Crystal & Symmetry & Case & Theory & Remark & Result & measured \\
\hline
TaWMo & Fmm2 & - & PET-OMat-S (machine-learned potential) & - & volume 16.6 Å³/atom & - \\
Ru2P & Pnma & (010) slab, film thickness 3.8 Å & PET-OMAD-S (machine-learned potential) & - & surface energy 2.37 J/m2 & - \\
GaAlAsBi & R3m & (11-20) surface, 10.5 Å film & LDA & - & ionization energy 4.66 eV & - \\
ordered In0.5Ga0.5N & P3m1 & (11-20) slab, film thickness 8.4 Å & HSE06@PBE & - & theoretical smallest direct gap 1.705 eV & In0.5Ga0.5N (alloy, wurtzite, P63mc): band gap = 1.75 eV (film, 295 K, optical absorption) \\
SnGe & Imm2 & In substituting for Sn (site 1 of 5), 10% In & r2SCAN & doubtful & density of states within about 0.4 eV of the Fermi level 0.144 states/eV per atom & - \\
Mg3STe2 & Immm & - & revPBE & - & volume 24.6 Å³/atom & - \\
ZnWO4 & P2/c & - & RPBE & - & theoretical band gap 2.93 eV & - \\
ordered In0.5Al0.5P & Cm & - & GFN1-xTB (tight binding) & - & shear modulus (Hill average) 30.42 GPa; Young's modulus (Hill average) 79.62 GPa; Poisson's ratio (Hill average) 0.309; Vickers hardness (empirical estimate) 4.593 GPa; longitudinal speed of sound in a polycrystal 5.551 km/s; transverse speed of sound in a polycrystal 2.920 km/s & - \\
SnZn2SiN4 & Pc & - & PBE & - & density 5.697 g/cm³; mean distance to the nearest neighbour 1.902 Å; lattice constant a 5.309 Å; lattice constant b 6.594 Å; lattice constant c 5.554 Å; β of the conventional cell 90.13 ° & - \\
NiCuAl2 & P4/mmm & (110) surface, 4.1 Å film & MACE-MPA-0 (machine-learned potential) & - & surface energy 1.29 J/m2 & - \\
AlInAsSb & Pm & - & revPBE+D3(BJ) & - & volume 28.6 Å³/atom & - \\
B2 PtAl & - & (110) slab, film thickness 6.5 Å & PBEsol & - & surface energy 1.21 J/m2 & - \\
BAl2N3 & Cm & - & LDA & doubtful: it includes the strain energy of another functional's geometry & formation energy -1.50 eV/atom & - \\
PtSeTe & P3m1 & (11-20) surface, 5.9 Å film & PET-OMAD-S (machine-learned potential) & - & surface energy 0.83 J/m2 & - \\
MoHfCN & P3m1 & (11-20) slab, film thickness 4.5 Å & LDA & doubtful: it includes the strain energy of another functional's geometry & surface energy 3.25 J/m2 & - \\
CrScO3 & R3c & neutral Sc on the Cr site, supercell size: 40 atoms & LDA & - & net spin moment of the cell 21 μB; largest spin moment on one atom 2.961 μB & - \\
Al3AuLa & I4mm & - & r2SCAN & - & density of states within about 0.2 eV of the Fermi level 0.238 states/eV per atom & - \\
Al3Y2LaO9 & P-3m1 & - & SevenNet-0 (machine-learned potential) & - & formation energy -3.26 eV/atom & - \\
zinc-blende GaN & F-43m & (110) surface, 6.4 Å film & PBEsol & - & ionization energy 5.73 eV & GaN (P63mc): ionisation energy = 7.5 eV (p-type; sum of electron affinity and band gap) \\
Cu2NiCo2 & P3m1 & Li replacing Cu (site 4 of 4), x_Li = 8.33% & PBEsol & doubtful & density of states within about 0.4 eV of the Fermi level 0.850 states/eV per atom; spin polarisation near the Fermi level -54.50 %; net spin moment of the cell 22.43 μB & - \\
2H-SiC & P6_3mc & (11-20) slab, H-passivated thin film, t = 7.7 Å & PBEsol & - & electron affinity 2.26 eV & - \\
vacancy-ordered double perovskite SnRb2Br6 & - & (111) slab, film thickness 19.1 Å & HSE06 & - & electron affinity 4.79 eV & - \\
NaYBi & I4/mmm & (100) surface, 9.0 Å film & WC & - & density of states within about 0.2 eV of the Fermi level 0.807 states/eV per atom & - \\
pyrite-type PdSe2 & - & neutral Se on the Pd site, supercell size: 24 atoms & PBE & - & mean outward shift of the defect site's first shell of neighbours 0.148 Å; largest shift of a host atom 0.149 Å & - \\